Calculated properties

Task: estimate the PBEsol result for tetragonal Ni₂RuFe₂ (I4mm) (remark: doubtful).
Answer: E_form 0.05 eV atom⁻¹

Q: What does PBE give for trigonal ScGe₂InTe₅ (P3m1) (+1% biaxial strain in the (0001) plane) (remark: doubtful: it includes the strain energy of another functional's geometry)?
A: The strain energy Es is 3.165 meV per atom.

Q: What does MACE-MPA-0 (machine-learned potential) give for cubic germanium nitride (I4̄3d) (-2.4% uniaxial strain along [110])?
A: The strain energy Es is 5.014 meV per atom and the axial stress under uniaxial loading (tensile positive) is -5.587 GPa.

Q: What does PBEsol give for ZrGeSi2O8 (I-4) (-0.75% biaxial strain in the (001) plane)?
A: The electron band mass is 0.43 mₑ.

Task: estimate the HSE06@PBE result for orthorhombic silica (Ima2) (-2% uniaxial strain along [100]).
Answer: theoretical lowest direct bandgap 7.669 eV
Experiment gives unstrained SiO2 (P42/mnm) an optical gap of 8.75 eV (single crystal, 290 K, optical absorption threshold).

Task: estimate the PBEsol result for rhombohedral ZrAl₂SrO₆ (R32) (at 8 GPa).
Answer: theoretical lowest direct bandgap 3.650 eV

Task: estimate the PBEsol result for CaBe2Ge2-type Pt₂SrAs₂ (+1.5% biaxial strain in the (001) plane).
Answer: εzz (z normal to the (001) plane) -1.776 %

Task: estimate the LDA result for tetragonal MoCSi (I4mm).
Answer: density of electronic states g(E) within roughly 0.2 eV on either side of the Fermi level 0.633 states/eV per atom and average Fermi velocity 4.615 10⁵ m/s